Computed values

Na2LiNb3O9 (P3c1) | r2SCAN | volume: 11.6 Å³/atom
B2Be2O7Th (Pmn21) | r2SCAN | volume: 8.4 Å³/atom
GdH8Os (I4mm) | r2SCAN | volume: 8.3 Å³/atom
SrMg2In2 (I4/mmm) | r²SCAN+rVV10 | volume: 27.8 Å³/atom
CuSe4Ti2 (C2/m) | r²SCAN+rVV10 | volume: 19.2 Å³/atom
AlY3 (Pm-3m) | r²SCAN+rVV10 | volume: 27.2 Å³/atom
LuCuTeSe (P21/m) | r2SCAN | volume: 25.6 Å³/atom
KSe2Ta (P-6m2) | HSE06 | volume: 22.4 Å³/atom
Ge2MgO8Sr3 (P21/c) | r2SCAN | volume: 15.4 Å³/atom
Ag2PdCl6 (P-31m) | r2SCAN | volume: 22.0 Å³/atom
Pb2SiN4 (Fd-3m) | r2SCAN | volume: 12.7 Å³/atom
Mn3NRu (Pm-3m) | r2SCAN | volume: 12.1 Å³/atom
I2Pb3Te2 (R-3m) | r²SCAN+rVV10 | volume: 37.7 Å³/atom
CaZn2 (P6/mmm) | PBEsol | volume: 20.8 Å³/atom
AgInS4Sn2 (C2/m) | r²SCAN+rVV10 | volume: 22.8 Å³/atom
AlMnNi2 (Fm-3m) | r2SCAN | volume: 12.0 Å³/atom
NdSbTe3Y (Pmm2) | r2SCAN | volume: 29.7 Å³/atom
tetragonal C2La (I4/mmm) | r2SCAN | volume: 17.1 Å³/atom [measured: volume = 16.95 Å³/atom (diffraction)]
LaTa2O5N (P4/mmm) | r2SCAN | volume: 13.9 Å³/atom
Ba2ClSb (R-3m) | r2SCAN | volume: 40.3 Å³/atom
Lu4Nb3O16V (C2) | r²SCAN+rVV10 | volume: 11.6 Å³/atom
Fe2N (P63/mmc) | r2SCAN | volume: 9.9 Å³/atom [measured: Fe2N (P-31m): volume = 9.75 Å³/atom (diffraction)]
Na3O4Ta (Pmn21) | r2SCAN | volume: 15.7 Å³/atom
MgHg3 (Imm2) | r2SCAN | volume: 23.6 Å³/atom
Cu3Au-type Pt3Sn | r2SCAN | volume: 16.3 Å³/atom [measured: volume = 16.00 Å³/atom (diffraction)]
GeO4Zr (I41/amd) | PBEsol | volume: 11.7 Å³/atom [measured: GeO4Zr (I41/a): volume = 10.41 Å³/atom (diffraction)]
Ba2O6TaTl (Fm-3m) | r2SCAN | volume: 15.0 Å³/atom
BaGe2Li (Pnma) | r²SCAN+rVV10 | volume: 25.3 Å³/atom
Al2GaN3 (Cmc21) | HSE06 | volume: 10.7 Å³/atom
BiO4Rb3 (Pmn21) | r²SCAN+rVV10 | volume: 25.2 Å³/atom
B2LiNb2 (P4/mbm) | r2SCAN | volume: 11.5 Å³/atom
Al4CaY (F-43m) | r2SCAN | volume: 20.6 Å³/atom